Simulation summary

At the SevenNet-l3i5 (machine-learned potential) level, BaAgSbSe3 in P21/m (remark: without LO-TO splitting) shows a top optical phonon of 164 cm-1. According to DFT (LDA), La3InS in Pm-3m (remark: without LO-TO splitting) has a top optical phonon of 377 cm-1. At the MACE-MPA-0 (machine-learned potential) level, TaNiCo4 in #216 (remark: without LO-TO splitting) shows a top optical phonon of 356 cm-1. At the r2SCAN+D3(BJ) level, Mo3S2SeTe3 in #8 (at 2 GPa) (remark: without LO-TO splitting) shows a top optical phonon of 411 cm-1. According to r2SCAN+D3(BJ), Sb3GaSe2S2Te2 in #8 (remark: without LO-TO splitting) has a top optical phonon of 271 cm-1. At the DFT-r2SCAN level, Hf3Rh in Fm-3m (on the lattice of Nb3Rh) (remark: without LO-TO splitting) shows a top optical phonon of 177 cm-1. At the DFT-HSE06 level, Ca2AgCuS4 in C2/m (remark: without LO-TO splitting) shows a top optical phonon of 316 cm-1. At the DFT-PBEsol level, CaNiPd in #74 (remark: without LO-TO splitting) shows a top optical phonon of 257 cm-1. According to DFT-PBEsol, Pb4GeSn3 in #8 (remark: without LO-TO splitting) has a top optical phonon of 184 cm-1. According to DFT-PBEsol, Mo2Pd5Ir in #38 (remark: without LO-TO splitting) has a top optical phonon of 233 cm-1. At the DFT-r2SCAN level, ScSn2TaO6 in #38 (remark: without LO-TO splitting) shows a top optical phonon of 745 cm-1. According to DFT-HSE06, Rb2Au2HfS4 in #21 (remark: without LO-TO splitting) has a top optical phonon of 364 cm-1. According to EAM (force field), MgPd5 in #65 ((001) biaxial strain, ε = +2.4%) (remark: without LO-TO splitting) has a top optical phonon of 343 cm-1. According to MACE-MPA-0+D3(BJ) (machine-learned potential), Ga2PAs in #156 ([11-20]–[1-100] shear strain: +3.38%) (remark: without LO-TO splitting) has a top optical phonon of 365 cm-1. According to DFT-PBEsol, WCo2Ni in P4/mmm (remark: without LO-TO splitting) has a top optical phonon of 258 cm-1. At the DFT-PBEsol level, Mg2LaZn2 in I4/mmm (-3% biaxial strain in the (110) plane, other dimensions held) (remark: without LO-TO splitting) shows a top optical phonon of 304 cm-1. At the optPBE-vdW level, PdInO2 in P63/mmc (remark: without LO-TO splitting) shows a top optical phonon of 633 cm-1. According to DFT-r2SCAN, RuIn3 in #136 ((110) biaxial strain, ε = +2.4%) (remark: without LO-TO splitting) has a top optical phonon of 254 cm-1. According to DFT-r2SCAN, SrHfNiAs2 in #119 (remark: without LO-TO splitting) has a top optical phonon of 242 cm-1. At the MACE-MPA-0 (machine-learned potential) level, ScPtLi2 in #123 (at 10 GPa) (remark: without LO-TO splitting) shows a top optical phonon of 442 cm-1. At the PET-OMAD-S (machine-learned potential) level, Ge8SiC in #44 ((001) biaxial strain, ε = -2.4%) (remark: without LO-TO splitting) shows a top optical phonon of 525 cm-1. According to MACE-MPA-0 (machine-learned potential), ZnSbP in #24 (same cell size and shape as ZnAsP) (remark: without LO-TO splitting) has a top optical phonon of 304 cm-1. At the DFT-HSE06 level, Sc2InGaO6 in #164 (ε = -3% along [0001], all other strain components zero) (remark: without LO-TO splitting) shows a top optical phonon of 703 cm-1. At the DFT-PBEsol level, Hg4SiGe3Te4 in #156 ((0001) biaxial strain, ε = -1.5%) (remark: without LO-TO splitting) shows a top optical phonon of 234 cm-1. According to DFT-PBEsol, 2H-carborundum (remark: without LO-TO splitting) has a top optical phonon of 829 cm-1. Experimentally, SiC (3C (zinc blende), F-43m) has a highest zone-centre phonon of 797.5 cm⁻¹ (292 K, FTIR reflectance). According to HISS, Ti2Mg in #139 (remark: without LO-TO splitting) has a top optical phonon of 316 cm-1. According to HSE06+D3, InAlCl6 in #5 (+1% biaxial (001) strain at constant perpendicular cell length) (remark: without LO-TO splitting) has a top optical phonon of 374 cm-1. According to DFT-r2SCAN, In2GaAlAs3P in Cm (+2% biaxial strain in the (001) plane, other dimensions held) (remark: without LO-TO splitting) has a top optical phonon of 336 cm-1. At the DFT-PBEsol level, Sr2CdO3 in #44 ((001) biaxial strain, ε = +1.6%) (remark: without LO-TO splitting) shows a top optical phonon of 460 cm-1. According to DFT-PBEsol, TiNb3C2P2 in #156 (remark: without LO-TO splitting) has a top optical phonon of 638 cm-1. At the PET-OMAD-S (machine-learned potential) level, AuIn2 in Fm-3m (+1.6% uniaxial strain along [111], other dimensions held) (remark: without LO-TO splitting) shows a top optical phonon of 113 cm-1. At the DFT-HSE06 level, Pb4CdSTe4 in #166 (+1.6% biaxial (0001) strain at constant perpendicular cell length) (remark: without LO-TO splitting) shows a top optical phonon of 182 cm-1.